DFT results

hexagonal BaZnCO₃F₂ in P6₃/m, +1.5% biaxial strain in the (10-10) plane
functional: PBEsol
lattice parameter c: 9.919 Å
D_calc: 4.950 g cm⁻³
average nearest-neighbor distance: 1.750 Å
distance from zinc to the closest atom in its first coordination shell: 2.009 Å
longest Zn–X distance (X = first-shell neighbor): 2.024 Å
εzz (z normal to the (10-10) plane): -1.096 %
experiment: unstrained BaZnCO3F2 (P63/m): a = 4.852, c = 9.854 Å (diffraction)

tetragonal KScTi₂O₆ in P4/mmm
functional: PBE
remark: without LO-TO splitting
highest optical phonon frequency at Γ: 809 1/cm

MoTe2, sheet, +0.8% uniaxial strain in its plane, at right angles to a shortest lattice vector
functional: LDA
directionally averaged hole effective mass (harmonic mean): 0.647 mₑ
ΔE vs. the undeformed cell: 0.621 meV atom⁻¹
σ2D (uniaxial, tensile positive): 0.696 N/m

zinc blende InP, +1.5% biaxial strain in the (001) plane
functional: CHGNet 0.3.0 (machine-learned potential)
frequency of the lowest Γ-point optical mode (negative values denote imaginary frequencies): 188.3 1/cm

SnTeSe, atomically thin sheet
functional: r²SCAN
mean 2D Young's modulus: 46.14 N/m

wurtzite Si₀.₅Ge₀.₅ in P6₃mc
functional: r²SCAN
remark: doubtful: it includes the strain energy of another functional's geometry
formation energy per atom: 0.04 eV atom⁻¹

hexagonal CdS, +4.5% shear strain between [11-20] and [0001]
functional: LDA
directionally averaged hole effective mass (harmonic mean): 0.299 mₑ
ΔE vs. the undeformed cell: 2.371 meV atom⁻¹
shear stress τ: 0.708 GPa
experiment: unstrained CdS (P63mc): hole mass = 0.8 m_e (density-of-states)

tetragonal WCrO₆ in P4/mmm
functional: SCAN
remark: doubtful: it includes the strain energy of another functional's geometry
formation energy per atom: -1.69 eV atom⁻¹

monoclinic ordered In₀.₇₅Ga₀.₂₅P in Cm, +1% biaxial strain in the (100) plane, other dimensions held
functional: PET-MAD-S 1.6 (machine-learned potential)
ΔE vs. the undeformed cell: 2.522 meV atom⁻¹
avg. in-plane stress (+ = tension): 1.603 GPa

hexagonal SbI₃ in P6₃, -3.6% uniaxial strain along [11-20]
functional: r2SCAN+D3(BJ)
effective mass of electrons: 0.47 mₑ

Ba2RuTiO6 in P4/mmm
functional: PBE
average volume per atom: 13.1 A^3/atom

tetragonal LaGe₂TaO₈ in I-4m2
functional: r²SCAN
calculated band gap: 3.60 eV

TiV4Si3 in I4/mcm, -2.4% biaxial strain in the (001) plane
functional: LDA
ΔE vs. the undeformed cell: 21.78 meV atom⁻¹
avg. in-plane stress (+ = tension): -11.36 GPa

SnGeSe4 in P21/c
functional: PET-OMat-S (machine-learned potential)
average volume per atom: 27.7 A^3/atom

B1 CrN
functional: CHGNet 0.3.0 (machine-learned potential)
remark: not the ground state
K0: 163 GPa
experiment: bulk modulus = 257 GPa (powder, 300 K, synchrotron X-ray diffraction in a large-volume press)

orthorhombic BaSrZr₂O₆ in Imm2, -3% biaxial strain in the (010) plane
functional: HSE06@PBE
calculated band gap: 5.51 eV

tetragonal CuGaSe₂ in P4/mmm
functional: PBE
density of states within about 0.2 eV of the Fermi energy: 0.432 states/eV per atom
average Fermi velocity: 7.203 10⁵ m/s
energy relative to the I-42d phase: 239.9 meV atom⁻¹

MgP2SnS6, sheet
functional: LDA
directionally averaged hole effective mass (harmonic mean): 0.737 mₑ

monoclinic PtIr₂CoSi₄ in Pm
functional: PBE
remark: doubtful: it includes the strain energy of another functional's geometry
formation energy per atom: -0.65 eV atom⁻¹

trigonal Cs₂AgGaCl₆ in P-3m1, +0.8% uniaxial strain along [0001]
functional: PBE
remark: without LO-TO splitting
highest optical phonon frequency at Γ: 252 1/cm

trigonal ordered Mg₀.₅Zn₀.₅Se in P3m1
functional: PBE
effective mass of electrons: 0.13 mₑ

triclinic Li₂W₂O₇ in P-1
functional: GLLB-SC
effective mass of electrons: 3.94 mₑ

tetragonal SnSrNb₂O₆ in P4/mmm
functional: MACE-MPA-0 (machine-learned potential)
average volume per atom: 13.7 A^3/atom

trigonal NbMoN in P3m1
functional: PBEsol
K0: 259 GPa